Calculated properties

Calculations on In<sub>3</sub>AsS<sub>2</sub>Se<sub>4</sub> in Cm, #8 with r²SCAN+SOC (remark: doubtful) yield an electron effective mass of 0.55 m_0. Calculations on the titanium vanadium molybdenum nitride Ti<sub>2</sub>VMoN<sub>4</sub> in P-6m2, #187 with DFT-PBEsol yield a lowest optical phonon frequency at Γ (imaginary shown as negative) of 156.2 cm-1, a phonon resistivity ρ<sub>ph</sub> perpendicular to c at T = 300 K of 33.16 μΩ cm, a c-axis ρ<sub>e</sub>-ph at 300 K of 296.1 μΩ cm, an EPC constant λ of 0.726 and an electronic mean free path at T = 300 K of 2.695 nm. Calculations on the Ag-Pt-Zn compound Ag<sub>3</sub>Pt<sub>4</sub>Zn in I4/mmm, #139 with DFT (LDA) yield a density of states within about 0.2 eV of the Fermi energy of 0.503 states/eV per atom. With DFT-r2SCAN, we obtain for w-BAs (at 12 GPa) an a of 3.286 Å, a lattice constant c of 5.448 Å, a crystal density of 5.589 g/cm3, a mean nearest-neighbor separation of 2.018 Å, a distance from boron to the closest atom in its first coordination shell of 2.018 Å and a first-shell B bond distance (max.) of 2.035 Å. In experiments on BAs (zincblende, F-43m) at ambient pressure, the density is 5.22 g/cm³ (300 K). With DFT-PBEsol, we obtain for Rb<sub>2</sub>Li<sub>2</sub>SSe in P4mm, #99 a crystal density of 3.379 g/cm3, a mean nearest-neighbor separation of 2.823 Å, an a of 4.458 Å, a lattice constant c of 7.317 Å and a mean radius of the first coordination shell around the rubidium site of 3.485 Å. Calculations on K<sub>3</sub>AuC<sub>4</sub>N<sub>4</sub> in R3c, #161 with DFT-PBEsol yield a lowest optical phonon frequency at Γ (imaginary shown as negative) of 32.78 cm-1, an ε<sub>∞</sub> (isotropic average) of 2.686, an orientationally averaged refractive index in the long-wavelength limit of 1.639 and a linear birefringence (e-ray index minus o-ray index) of -0.016. With DFT-HSE06, we obtain for BaYB<sub>2</sub>O<sub>6</sub> in R-3, #148 (remark: without LO-TO splitting) a highest phonon wavenumber at q = 0 (without LO–TO splitting) of 1264 cm-1. Calculations on hexagonal-diamond Ge (+1.5% uniaxial strain along [1-100]) with PET-MAD-S 1.6 (machine-learned potential) yield a mean atomic volume of 23.2 Å3/atom. As measured, unstrained Ge (Fd-3m) has a volume of 22.63 Å³/atom (diffraction). With DFT-r2SCAN, we obtain for Al<sub>4</sub>PAsSb<sub>2</sub> in Amm2, #38 (on the lattice of Ga4PAsSb2) a mean nearest-neighbor separation of 2.482 Å and an average Al-site bond length (4 nearest neighbors) of 2.535 Å. With DFT-PBEsol, we obtain for the Hf-Ru-Ir-Al compound HfRuIrAl in F-43m, #216 (+1% uniaxial strain along [111]) an E<sub>strain</sub> of 1.310 meV per atom and a uniaxial stress (+ tensile, − compressive) of 2.928 GPa. Calculations on Sc5Cr in Cmmm with DFT-PBEsol (remark: not the ground state) yield a computed band-gap energy of 0.00 eV. Calculations on VTaP2 in Pmc21 with N12 yield a mean atomic volume of 13.8 Å3/atom.